Calculated properties

formula  space group  case  experimental value  functional  remark  result
scheelite-type ScVO₄  I4₁/a  Sb substitutional on Sc (Sb_Sc), 1/4 substitution  undoped ScVO4 (I41/amd): optical gap 3.49 eV (77 K, lowest band of the luminescence excitation spectrum)  HSE12  -  theoretical largest energy gap near the Fermi level 2.995 eV; theoretical energy separation between the highest filled and lowest empty states 2.995 eV
Nb2 Ru6 V1 Zn3  Immm  -  -  AM05  doubtful: it includes the strain energy of another functional's geometry  formation energy -0.2 eV per atom
TiCu2Al  Fm-3m  Zr substituting for Cu, 1 in 16  -  r2SCAN+D3(BJ)-ATM+SOC  -  D(E) averaged from about 0.4 eV below to about 0.4 eV above E_F 0.502 states/eV per atom
Cd1 Hg1 Mg4 S4 Se2  Pm  -  -  PBEsol  -  conduction-band effective mass 0.15 m0
Be1 Se2 Zn1 (110) surface  Pmn2₁  10.2 Å thick layer  -  HSEsol  doubtful: it includes the strain energy of another functional's geometry  γ_surf 1.0 J/m2
Cs4 O4 Rh1 (010) surface  C2/m  9.9 Å thick layer  -  PBEsol+SOC  doubtful  total magnetic moment per atom 0.1 Bohr magnetons per atom
Cd2 Mg1 S1 Se2 (100) surface  Cmc2₁  18.9 Å thick layer  -  BEEF-vdW  -  electron affinity (EA) 4.5 eV
Au4 Mg1 Ti1 (110) surface  P4/mmm  7.2 Å thick layer  -  SevenNet-l3i5 (machine-learned potential)  -  γ_surf 0.6 J/m2